First-principles data

DFT (PBEsol) gives purple plague (AuAl2) in Fm-3m a density of states within about 0.2 eV of the Fermi level of 0.302 states/eV per atom, a mean Fermi velocity of 10.95 10⁵ m/s, a shear modulus (Hill average) of 41.51 GPa, a Young's modulus (Hill average) of 111.2 GPa, an elastic constant C11 of 154.1 GPa and an elastic constant C12 of 95.63 GPa. DFT (PBE) gives rutile GeO2 in P42/mnm a volume of 9.8 Å³ per atom. Experimentally, it has a volume of 9.20 Å³/atom (diffraction). DFT (PBE) gives SnZrO3 in Pm-3m, no. 221 a density of 5.879 g/cm³, a mean distance to the nearest neighbour of 2.261 Å, a lattice constant a of 4.176 Å and a mean distance from the Sn site to its 12 nearest neighbours of 2.953 Å. PET-OMAD-S (machine-learned potential) gives TiNbSi4 in Amm2, no. 38 a volume of 14.2 Å³ per atom.